Calculated properties

DFT-r2SCAN predicts that La2Fe (Pnma) has a Neel temperature of 238 K, a mean field temperature of 312 K, a Curie Weiss temperature of -330 K, a magnon bandwidth of 101 meV, a fastest magnon speed of 53 km/s and a slowest magnon speed of 33 km/s. DFT-r2SCAN gives a-TiO2 on InGaAs2 (remark: a learned potential made the glass; this method failed its lab check) an insulator density of 3.211 g/cm³ and an insulator's optical permittivity of 4.547. DFT-r2SCAN gives Sr2Au2Pb (Cmmm) a daylight through a 10 nm film of 46 %. r2SCAN with HSE06 band edges predicts that an aluminum dopant on a germanium site (Al_Ge) in GeMg2O4 (Pnma) (in the growth environment that most promotes this defect) (remark: further charges may be stable) has a formation energy with Fermi level at valence band top (charge 0) of 1.98 eV and a formation energy with Fermi level at valence band top (charge -1) of 4.01 eV. DFT-r2SCAN predicts that Ge4IrRh3 (Pm) has a field gradient Vzz (Ir) of 21.8 ×10²¹ V/m², a field gradient's asymmetry (Ir) of 0.07, a quadrupole coupling size (Ir) of 429 MHz and a highest NQR line (Ir) of 215 MHz. r2SCAN + spin-orbit coupling predicts that LaNi2Pd3 (P6/mmm) has a magnetic anisotropy constant of 0.19 MJ/m³ and a magnetic anisotropy energy of 0.059 meV per magnetic atom. r2SCAN+U gives CaMn5O7 (P2_1/m) a mean Bader basin volume (Ca) of 11.4 Å³, a mean Bader basin volume (Mn) of 9.2 Å³ and a mean Bader basin volume (O) of 12.6 Å³. GW (G0W0@HSE06) gives kesterite Cu2Se4SnZn a calculated band gap of 1.05 eV. In the lab, Cu2Se4SnZn (I-4) shows a band gap of 1.0 eV. DFT-HSE06 predicts that I-42d ZnSnSb2(101) on I-42d AgGaTe2(101), fit 2 (remark: this method missed its lab check) has a valence offset (film less substrate) of 0.43 eV and a conduction offset (film less substrate) of -0.27 eV. DFT-r2SCAN predicts that Ga6MgPt (C2/m) has a field gradient Vzz (Pt) of 12.5 ×10²¹ V/m² and a field gradient's asymmetry (Pt) of 0.76. r2SCAN with HSE06 band edges gives interstitial In in wolframite InTaO4 (P2/c) (in the growth that favours it most) (remark: further charges may be stable) a formation energy with Fermi level at valence band top (charge +1) of 1.24 eV. r2SCAN + spin-orbit coupling gives Mo2S4Se2W (P3m1) (remark: The undoped crystal's own electrons and holes change the coefficient by 10 μV/K or more up to 10¹⁹ per cm³ at 900 K, and the second set's often at heavier doping and lower temperature too. Those values hang on the gap, and on giving electrons and holes the same relaxation time. r2SCAN usually makes a gap too narrow. HSE06 gives these bands a gap of 1.08 eV) a undoped conductivity over relaxation time (c, 600 K) of 0.00033 ×10¹⁸ per Ω m s and a undoped conductivity over relaxation time (c, 900 K) of 0.0064 ×10¹⁸ per Ω m s. r2SCAN + spin-orbit coupling predicts that Co2Ni5Pd2 (C2/m) has a magnetic anisotropy constant of 0.13 MJ/m³, a magnetic anisotropy energy of 0.012 meV per magnetic atom, a magnetic anisotropy field of 0.35 T, a magnetic hardness parameter of 0.44 and a bound on the energy product of 160 kJ/m³. r2SCAN with HSE06 band edges predicts that the potassium interstitial (K_i) in cubic In2O3 has a transition level above valence band (+1/0) of 2.57 eV and a transition level below conduction band (+1/0) of 0.03 eV. DFT-r2SCAN predicts that Ca2RhSrY (P4/mmm) has a states at the Fermi level of 0.53 per eV per atom. DFT-r2SCAN predicts that the 193Ir Mössbauer spectrum of Co2Ir (C2/m) has a quadrupole splitting (Ir) of 0.65 mm/s, a field gradient Vzz (Ir) of 4.21 ×10²¹ V/m² and a field gradient's asymmetry (Ir) of 0.20.